Calculated properties

* MgSc$_3$C (space group Cmmm, #65): BEEF-vdW volume 19.8 A^3/atom
* IrAl8 (space group I4/mmm), at 20 GPa: mBEEF volume 13.3 A^3/atom
* SrLaCuS3 (space group Cmcm), -1.6% uniaxial strain along [010]: r2SCAN volume 23.6 A^3/atom
* Ga$_2$AlAs$_3$ (space group Cmc2$_1$, #36), Cmc21-type order, 44% pairs of dissimilar atoms: HSE06 volume 22.9 A^3/atom
* SrInAlF6 (space group P312): PBEsol volume 17.5 A^3/atom
* Ti2Co2Ag (space group P4/mbm): LDA volume 13.1 A^3/atom
* C$_4$H$_2$N$_2$Se$_4$ (space group P2$_1$/c, #14), under 4.5 GPa pressure: LDA volume 12.3 A^3/atom
* C$_2$Cl$_4$N$_3$P (space group Cmcm, #63), +0.5% (001) biaxial strain: r2SCAN+D3(BJ) volume 19.5 A^3/atom
* C$_4$N$_5$Te$_3$ (space group P$\bar{1}$, #2), under 4.5 GPa pressure: rVV10 volume 14.3 A^3/atom
* chalcopyrite MgSiP$_2$: PBEsol+D3(BJ) volume 20.2 A^3/atom; vs expt.: volume 20.65 Å³/atom (diffraction)
* ordered Hf$_{0.625}$Zr$_{0.375}$N (space group P2/m, #10), -0.75% (001) biaxial strain: PBEsol volume 11.4 A^3/atom
* CsHfSb (space group P4/nmm): SevenNet-l3i5 (machine-learned potential) volume 42.8 A^3/atom
* Y3Ge7 (space group Cmmm): PBEsol volume 19.9 A^3/atom
* ordered In$_{0.6}$Ga$_{0.4}$As (space group C2, #5): PET-OMat-S (machine-learned potential) volume 27.2 A^3/atom
* SrCuSe$_2$ (space group P4/mmm, #123): r2SCAN volume 25.1 A^3/atom
* ScPd$_2$Ga$_7$ (space group I4/mmm, #139): r2SCAN volume 17.2 A^3/atom